First-principles data

CsCoF4 (Cmcm) was studied in r2SCAN+U, where its volume equals 20.1 Å3/atom. Experimentally, CsCoF4 (I-4c2) has a volume of 16.69 Å³/atom (diffraction).